DFT results

Rb2SiH6 (Fm-3m, #225), -3% (111) biaxial strain by DFT-HSE06 -> volume 14 Å³/atom
KSbBr4 (C2/m, #12) by HSE06+D3(BJ) (remark: doubtful) -> effective mass of electrons 0.64 m_0
AlGa3InSb5 (Cm, #8), uniaxial strain ε = +1.5% along [1-100] by DFT-r2SCAN -> elastic strain energy 1.559 meV/atom, uniaxial stress σ (positive in tension) 1.157 GPa
cadmium sulfide (CdS) (P6_3mc, #186) by PBEsol+D3 -> effective mass of electrons 0.12 m_0 [expt.: CdS (phase not stated): electron mass = 0.21 m_e (averaged effective mass)]
Fe2AgSbTe4 (I-42m, #121) by DFT-PBEsol (remark: not the ground state) -> E_f 0.2 eV per atom
ditantalum silicide (Ta2Si) (I4/mcm, #140), uniaxial strain ε = +0.8% along [110] by DFT-r2SCAN -> theoretical VBM–CBM gap 0.0 eV [expt.: unstrained Ta2Si (I4/mcm): band gap = 0 eV (metallic, no gap)]
Hf3Ge2 (P4/mbm), at 5 GPa by DFT-r2SCAN -> volume 18 Å³/atom
InCaSeS (R3m, #160) by BEEF-vdW -> E_f -1.2 eV per atom
Na3SiTe3 (C2/m, #12) by DFT (LDA) (remark: doubtful: it includes the strain energy of another functional's geometry) -> E_f -0.6 eV per atom
C4H5BrN2O (P-1, #2) by HSE06+D3 -> a-axis length 6.142 angstrom, b lattice parameter 7.017 angstrom, lattice parameter c 7.618 angstrom, density 2.003 g/cm³, ⟨d_NN⟩ 1.224 angstrom, min. C–1NN distance 1.087 angstrom
WTi4C4N (R-3m, #166) by SevenNet-0 (machine-learned potential) -> compression modulus 293 GPa
W5MgSe8 (F-43m, #216) by DFT-HSE06 -> theoretical min. direct gap 0.726 eV, hole effective mass (harmonic mean over directions) 1.248 m_0
ordered AlAs0.8Sb0.2 (I-4, #82) by DFT-r2SCAN (remark: doubtful) -> effective mass of electrons 0.32 m_0
PtFe3 (Immm, #71) by DFT-PBEsol (remark: doubtful) -> MAE per atom (> 0 for easy axis) 0.331 meV/atom, MAE per unit volume (positive for easy-axis anisotropy) 4.269 MJ/m³
LiC2S2 (C2/m, #12) by BLYP+D3 -> volume 18 Å³/atom
ditungsten boride (W2B) (I4/mcm, #140) by HISS+SOC -> volume 12 Å³/atom [expt.: volume = 12.26 Å³/atom (diffraction)]
Pb7S5Se2 (C2/m, #12) by DFT (LDA) (remark: doubtful: it includes the strain energy of another functional's geometry) -> E_f -0.6 eV per atom
Al3GaSbPAs2 (Imm2, #44), Imm2 ordered phase, 50% dissimilar pairs by DFT-r2SCAN -> energy per atom referenced to the Amm2 atomic arrangement 16.62 meV/atom
HfNiSi2 (Pmn21) by DFT-HSE06 -> electronic density of states near the Fermi level (within about 0.2 eV) 0.205 states/eV per atom
TiY4P5 (I4/m, #87) by rSCAN -> electronic density of states near the Fermi level (within about 0.2 eV) 0.274 states/eV per atom
Al2CoPd6 (Fmmm, #69) by r2SCAN+rVV10 (remark: not the ground state) -> electronic density of states near the Fermi level (within about 0.2 eV) 0.440 states/eV per atom, spin polarisation of the electronic states near the Fermi level -28.43 %, maximum local spin moment 2.037 Bohr magnetons
NaGaTe2 (P-4m2), -0.5% biaxial strain in the (001) plane by DFT-PBEsol -> absorption edge at α = 10 μm⁻¹ 2.300 eV, reflectance at 589 nm 27.66 %, real part of the complex refractive index at 589 nm 3.202, extinction coefficient κ (λ = 589 nm) 0.220, real part of the complex refractive index at 193 nm 1.439, extinction coefficient κ (λ = 193 nm) 2.146
Al6Fe5Mn (P4/mmm, #123), [110], [001] shear strain component = +2.25% by PBEsol+SOC -> electronic density of states near the Fermi level (within about 0.4 eV) 1.098 states/eV per atom, maximum local spin moment 2.152 Bohr magnetons, largest orbital moment magnitude on any atom 0.045 Bohr magnetons
Cu3Pt (P4/nmm, #129), -2.4% (001) biaxial strain by PET-MAD-S 1.6 (machine-learned potential) -> elastic strain energy 5.881 meV/atom, average in-plane stress (tensile positive) -3.440 GPa